Calculated properties

Be2Ca3Ni2P4 in No. 164 was studied in DFT (r2SCAN), where its bulk modulus equals 91 GPa. Within DFT (r2SCAN), Gd2HgPd4Pt in No. 123 is found to have a bulk modulus of 132 GPa. Within DFT (r2SCAN), Mo2ReAlSi5 in I4mm is found to have a bulk modulus of 221 GPa. Within DFT-PBE, GeRuTb in No. 62 is found to have a bulk modulus of 122 GPa. Au5Pd4Sn3 in No. 123 (nonmagnetic calculation) was studied in DFT (r2SCAN), where its bulk modulus equals 137 GPa. Within DFT (r2SCAN), CuGeSc in No. 216 (nonmagnetic calculation) is found to have a bulk modulus of 107 GPa. BeKP in No. 194 was studied in r2SCAN+rVV10, where its bulk modulus equals 50 GPa. CClY in No. 12 was studied in r2SCAN+rVV10, where its bulk modulus equals 36 GPa. As measured, AgGaO2 (3-layer polytype, R-3m) has a bulk modulus of 169 GPa (powder, synchrotron XRD to 9.7 GPa). beta-silver gallate was studied in r2SCAN+rVV10, where its bulk modulus equals 93 GPa. Within DFT (r2SCAN), As2MnMo in No. 194 is found to have a bulk modulus of 104 GPa. Within r2SCAN+rVV10, HgLu2Se4 in No. 227 is found to have a bulk modulus of 62 GPa. Sc3MgN in Pm-3m was studied in DFT-PBE, where its bulk modulus equals 91 GPa. Within r2SCAN+rVV10, Tl2S in R-3m is found to have a bulk modulus of 21 GPa. Co17Gd2 in No. 166 was studied in DFT (r2SCAN), where its bulk modulus equals 157 GPa. Within DFT (r2SCAN), LaMo4CN4 in P4/mmm (no spin) is found to have a bulk modulus of 236 GPa. Within DFT (r2SCAN), B4Mo2TaV in No. 38 is found to have a bulk modulus of 308 GPa. Within DFT (r2SCAN), BaNiVS3 in Cmcm (no spin) is found to have a bulk modulus of 80 GPa. Ag3IrRh8Zn12 in No. 123 was studied in DFT (r2SCAN), where its bulk modulus equals 172 GPa. chromium(III) borate (CrBO3) in No. 167 was studied in DFT (r2SCAN), where its bulk modulus equals 214 GPa. Within DFT (r2SCAN), H6HfLiOs2 in No. 225 is found to have a bulk modulus of 167 GPa. Within DFT-PBE, Cr3P in No. 82 (nonmagnetic calculation) is found to have a bulk modulus of 241 GPa. La2Au7Sb3 in R32 was studied in DFT (r2SCAN), where its bulk modulus equals 87 GPa. Within r2SCAN+rVV10, Cl3CsYb in No. 221 is found to have a bulk modulus of 31 GPa. Within DFT-PBE, B3GdMo in No. 11 is found to have a bulk modulus of 191 GPa.